Calculated properties

crystal  space group  system  theory  computed Eg [eV]  observed
Pb4SnS5(100) slab  I4/m, no. 87  film 4.6 angstroms in thickness  HSE06  0.82  bulk Pb0.8Sn0.2S (alloy, Pnma): band gap 1.22 eV (295 K, diffuse reflectance)